Computed values

At the PBEsol level, trigonal PbTiScN (No. 164) (with the lattice vectors of ScTiSnN) shows a second-order elastic constant C<sub>33</sub> of 261.1 GPa, a second-order elastic constant C<sub>44</sub> of 76.70 GPa, a Hill-averaged Poisson ratio of 0.258, a polycrystalline P-wave velocity of 5.521 km s⁻¹, a speed of sound (shear waves, polycrystal) of 3.154 km s⁻¹ and a Debye temperature from elastic constants of 420.4 K.

At the PBEsol level, HfFePd6 (P4/mmm) (-2.4% biaxial strain in the (001) plane) shows a magnetization M of 0.54 μ_B/atom.

According to r2SCAN, cubic Zn<sub>3</sub>CoLa (No. 221) (under 10 GPa) (remark: doubtful) has a spin polarisation near the Fermi level of 3.70 %.

According to AM05+SOC, Hf2VS6 (R-3) (at 2 GPa) has a magnetization M of 0.11 μ_B/atom.

According to PBEsol, hexagonal CuCNTe (No. 186) has a n at 193 nm of 1.651, an extinction coefficient κ (λ = 193 nm) of 1.421 and a directionally averaged long-wavelength refractive index of 2.328.

At the PBEsol level, hexagonal RuHfGe (No. 187) (with the lattice vectors of NbRuGe) shows an electronic density of states near the Fermi level (within about 0.2 eV) of 0.731 states/eV per atom, a Fermi-surface average of v<sub>F</sub> of 4.455 10⁵ m/s, a Hill shear modulus of 67.87 GPa, a VRH-averaged elastic modulus E of 186.8 GPa, a second-order elastic constant C<sub>11</sub> of 405.5 GPa and a second-order elastic constant C<sub>12</sub> of 245.3 GPa.

According to HSE06, orthorhombic Sc<sub>2</sub>CaO<sub>4</sub> (No. 62) (under uniaxial strain of +4.5% in the [010] direction, other dimensions fixed) has a calculated direct gap E<sub>g</sub>,dir of 5.198 eV.

At the PET-OMat-S (machine-learned potential) level, monoclinic Sn<sub>4</sub>Ge<sub>7</sub>C<sub>5</sub> (No. 6) shows a softest optical mode frequency at q = 0 (negative if unstable) of 15.44 1/cm.

According to r2SCAN, trigonal Sn<sub>2</sub>ZrO<sub>6</sub> (No. 162) has a Hill shear modulus of 101.8 GPa, a VRH-averaged elastic modulus E of 261.4 GPa, a second-order elastic constant C<sub>11</sub> of 357.6 GPa, a second-order elastic constant C<sub>12</sub> of 161.5 GPa and a second-order elastic constant C<sub>13</sub> of 147.2 GPa.

At the r²SCAN+rVV10 level, monoclinic Cu<sub>3</sub>NiPt<sub>2</sub> (No. 12) shows a calculated band gap of 0.00 eV.

According to PBEsol, triclinic In<sub>3</sub>AlY<sub>4</sub>O<sub>12</sub> (No. 2) has an electron band mass of 0.41 m_e.

At the PBEsol level, MnIn12 (Im-3) shows a 589 nm reflectivity of 83.54 %, a n at 589 nm of 1.821, an extinction coefficient κ (λ = 589 nm) of 6.024, a n at 193 nm of 0.206 and an extinction coefficient κ (λ = 193 nm) of 1.867.

At the MACE-MPA-0+D3(BJ) (machine-learned potential) level, trigonal Cd<sub>2</sub>SeTe (No. 156) shows a mean atomic volume of 32.0 Å³ per atom.

At the HSE06+D3(BJ) level, orthorhombic ScHSSe (No. 36) (remark: doubtful: the result may have an error that comes from the set-up or the analysis) shows an optical transition energy (median) of 6.055 eV.

According to r2SCAN, tetragonal NbLuO<sub>4</sub> (No. 141) has a formation energy of -3.35 eV per atom.

At the r²SCAN+D3(BJ) level, orthorhombic BiAsS (No. 62) shows a calculated band gap of 0.00 eV.

In experiments on SrO (Fm-3m), the volume is 17.19 Å³/atom (298 K, diffraction). According to MACE-MPA-0 (machine-learned potential), SrO (P63/mmc) has a mean atomic volume of 21.1 Å³ per atom.

According to PBEsol, cubic FeRb<sub>3</sub>H<sub>6</sub> (No. 225) has a mean atomic volume of 15.4 Å³ per atom.

At the AM05 level, tetragonal Sr<sub>2</sub>TeSe<sub>2</sub> (No. 139) shows a hole conductivity effective mass (directional harmonic mean) of 0.533 m_e.

According to rev-vdW-DF2, monoclinic N<sub>2</sub>SeS<sub>2</sub>O<sub>2</sub> (No. 15) has an electron band mass of 2.44 m_e.

According to LDA, URhSb (F-43m) has an electronic density of states near the Fermi level (within about 0.2 eV) of 2.156 states/eV per atom, a Fermi-surface average of v<sub>F</sub> of 0.562 10⁵ m/s, a spin polarisation near the Fermi level of 95.46 % and a maximum spin magnetic moment on a single atom of 1.949 Bohr magnetons.

According to LDA, Ta2Ni (I4/mmm) has an electronic density of states near the Fermi level (within about 0.2 eV) of 0.966 states/eV per atom and a Fermi-surface average of v<sub>F</sub> of 3.801 10⁵ m/s.

At the PBEsol level, cubic Cu<sub>3</sub>V (No. 221) shows a maximum spin magnetic moment on a single atom of 2.068 Bohr magnetons.

At the HSE06+D3(BJ) level, Sn6H16O4P2 (P-1) shows a calculated band gap of 3.01 eV.

According to PBEsol, tetragonal HfGeO<sub>4</sub> (No. 88) has a calculated direct gap E<sub>g</sub>,dir of 4.326 eV.

In the lab, La2O3 (C-form, Ia-3) shows an optical gap of 5.6 eV (film, onset of strong absorption, UV absorption edge). According to r²SCANh, hexagonal La<sub>2</sub>O<sub>3</sub> (applied [11-20]–[1-100] shear of +3.6%) has a calculated direct gap E<sub>g</sub>,dir of 5.220 eV, a strain energy of 2.867 meV per atom and a shearing stress (τ) of 1.601 GPa.

According to mBEEF, PuRhIn (P-62m) (remark: not the ground state; doubtful: it includes the strain energy of another functional's geometry) has a formation energy of -0.63 eV per atom.

According to PET-MAD-S 1.6 (machine-learned potential), zinc-blende InP (F-43m) (+6.75% shear strain between [001] and [110]) has a strain energy of 14.75 meV per atom and a shearing stress (τ) of 2.850 GPa.

At the PBEsol level, triclinic NiCoPd<sub>2</sub>Sb<sub>8</sub> (No. 2) (-0.75% isotropic strain within the (001) plane) shows a mean atomic volume of 20.9 Å³ per atom.

According to Stillinger-Weber (force field), Hg4S3Se (P3m1) has a second-order elastic constant C<sub>44</sub> of 20.44 GPa, a Hill-averaged Poisson ratio of 0.341, a polycrystalline P-wave velocity of 3.461 km s⁻¹, a speed of sound (shear waves, polycrystal) of 1.699 km s⁻¹ and a Debye temperature from elastic constants of 192.2 K.

According to r2SCAN, tetragonal CdLi<sub>5</sub>Y<sub>4</sub>La<sub>2</sub> (No. 139) has a mean atomic volume of 27.2 Å³ per atom.

According to HSE03, tetragonal Zn<sub>4</sub>Lu (No. 139) has a mean atomic volume of 17.5 Å³ per atom.